Simulation summary

Crystal & Symmetry & System & Functional & Remark & Result & experiment \\
\hline
Ti2TaMoSi4 & Pmm2, orthorhombic & - & DFT-LDA & - & formation energy per atom -0.45 eV/atom & - \\
LaTaO4 & P2/c, monoclinic & same cell size and shape as YTaO4 & r²SCAN & - & me* 1.50 m₀ & - \\
HfZrTi2N4 & R3m, rhombohedral & - & PET-OMAD-S (machine-learned potential) & - & C44 185.8 GPa & - \\
CuPt-ordered In2AsSb & R3m & - & PBE+D3 & - & formation energy per atom -0.17 eV/atom & - \\
As2STe2 & R3m, rhombohedral & - & DFT-LDA & doubtful: the gap is so narrow that the bands may be inverted & mh* (harmonic average over directions) 0.046 m₀ & - \\
TaNbO5 & I4mm, tetragonal & under 2 GPa pressure & GGA-PBEsol & - & volume strain εV -1.334 % & - \\
ordered Zr0.5Ti0.5O2 & P2/c, monoclinic & - & GGA-PBEsol & doubtful & mh* (harmonic average over directions) 1.642 m₀ & - \\
ZnSnO3 & R32, rhombohedral & +2% (0001) biaxial strain & HSE06@PBE & - & calculated direct band gap 2.946 eV & unstrained ZnSnO3 (R-3): optical gap = 3.7 eV (at an unstated temperature, by optical absorption) \\
Ca2CoAg & P4/mmm & +2% biaxial strain in the (001) plane & revPBE & - & density of states within about 0.2 eV of the Fermi energy 1.147 states/eV per atom; average band velocity magnitude at EF 2.214 10⁵ m/s; spin polarization P close to the Fermi level -67.24 %; highest spin magnetic moment among all atomic sites 1.326 μ_B; ΔE vs. the undeformed cell 3.832 meV atom⁻¹; mean in-plane stress (negative in compression) 1.121 GPa & - \\
Fe2PdNiB2 & Cm & +4.5% shear strain between [100] and [010] & GGA-PBEsol & - & mean nearest-neighbour distance 2.094 Å; shortest bond length from Ni to its first coordination sphere 2.058 Å; longest Ni bond length in the first coordination shell 2.141 Å & - \\
cubic LaCoO3 & Pm-3m, cubic & - & WC & - & density of states within about 0.2 eV of the Fermi energy 0.848 states/eV per atom; spin polarization P close to the Fermi level -80.09 % & - \\
rock-salt BaS & Fm-3m & +1.5% biaxial strain in the (001) plane & GW (G0W0 from LDA) & - & calculated direct band gap 3.735 eV & unstrained BaS (NaCl type, Fm-3m): smallest direct gap = 3.94 eV (single crystal, 2 K, direct gap at X point) \\